Computed values

BLYP run on Ag2CoSn (P63/mmc) (remark: doubtful) finished: largest local magnetic moment (spin contribution) = 0.000 Bohr magnetons
HSE06 run on HfNi (P4/nmm, #129) finished: electronic DOS in a window of about ±0.2 eV centered on the Fermi energy = 0.861 states/eV per atom, mean Fermi velocity ⟨v_F⟩ = 2.290 10⁵ m/s
TM run on TiCu3 (P4/mmm, #123) (remark: doubtful) finished: net spin moment = 0.24 μB/atom
r²SCAN run on FeAs2 (I4/mcm, #140) finished: average volume per atom = 14.3 Å3/atom; vs experiment: FeAs2 (Pnnm): volume 15.19 Å³/atom (diffraction)
GGA-PBEsol run on Ba3SrNi4Si4 (I4mm) finished: E_f = -0.53 eV per atom
LDA run on LiTaPtHg (F-43m, #216) finished: directional harmonic mean hole mass ⟨1/m_h*⟩⁻¹ = 0.367 mₑ
r²SCAN run on zinc-blende BeTe, +0.5% uniaxial deformation along [001] finished: theoretical band gap = 2.35 eV; vs experiment: unstrained BeTe (F-43m): band gap 2.8 eV
PET-OMat-S (machine-learned potential) run on Pt6ZnGa (Cmmm) finished: E_f = -0.31 eV per atom
RS-DDH run on AlBAs2 (P-4m2, #115), +1% biaxial strain parallel to (001), zero out-of-plane strain finished: theoretical lowest direct bandgap = 1.278 eV
HSE06 run on Li4Cl3Br (Pm-3m), +1.2% biaxial strain in the (001) plane finished: mass per unit volume = 2.469 g/cm³, mean NN distance = 2.583 angstrom, shortest Li–neighbor distance in the first coordination shell = 2.583 angstrom, distance from lithium to the furthest atom in its first coordination sphere = 2.639 angstrom, out-of-plane strain normal to (001) = -0.942 %
LDA run on Mg3GeSe4 (I-42m, #121) finished: average volume per atom = 27.0 Å3/atom
r2SCANh run on Sc2Pt2BiSb (P-4m2, #115) finished: theoretical band gap = 0.57 eV